1. cubic BaTiO3 (Pm-3m), -4.5% biaxial strain in the (001) plane: MACE-MPA-0 (machine-learned potential) (remark: without LO-TO splitting) top optical phonon 516 cm-1; vs observed: unstrained BaTiO3 (P4mm): highest zone-centre phonon = 519 cm⁻¹ (polycrystal, Raman)